In₄Te₃ (#58); r²SCAN; V/N: 33.2 Å3/atom [lab value: volume = 31.62 Å³/atom (diffraction)]
RuGa₂ (#70); HSEsol; lattice constant a: 4.682 Å; b: 8.089 Å; length of lattice vector c: 8.615 Å [lab value: a = 8.19, c = 8.712 Å (orthorhombic TiSi2 type, ceramic, powder XRD, on the paper's own axes)]